First-principles data

Within DFT-r2SCAN, NiCrO(AsO4) (C2/c, No. 15) is found to have a magnetic moment per atom of 0.12 μ_B/atom.

Within r²SCAN+D4, SBr2 (I-4) is found to have a calculated band gap E_g of 2.04 eV.

nickel trifluoride (R-3, No. 148) was studied in r²SCAN+U, where its energy difference ΔE = E(AFM) − E(FM) with both states in the same structure equals 10.8 meV per magnetic atom, its change in E_AFM − E_FM per 1% volume expansion equals 0.42 meV per magnetic atom, its relative volume difference between parallel and antiparallel spin alignments (parallel minus antiparallel) equals 0.14 % and its ratio of magnetic moment magnitudes, parallel to antiparallel spin order equals 1.06.

Within DFT-r2SCAN, Li4Sr3Mn2N6 (C2/m) is found to have a largest atom-resolved magnetic moment of 1.51 μB, a saturation magnetic polarisation J_s of 0.00 T and an E(lowest non-FM order) − E(FM) of -17 meV per magnetic atom.

Hg5Te3 (P3m1, No. 156) was studied in DFT-r2SCAN, where its calculated band gap E_g equals 0.00 eV.

CoFe2Se4 (P2_1/m, No. 11) was studied in DFT-r2SCAN, where its formation enthalpy equals -0.30 eV atom⁻¹.

Within DFT-r2SCAN, LuMnFe (P-3m1, No. 164) (remark: the magnetic order is undecided) is found to have a magnetic moment per atom of 0.00 μ_B/atom.

In the lab, Bi3O4Cl (C2/c) shows a band gap of 3.16 eV (powder, optical absorption edge). Bi3O4Cl (P4/mmm, No. 123) was studied in DFT-HSE06, where its calculated band gap E_g equals 1.96 eV.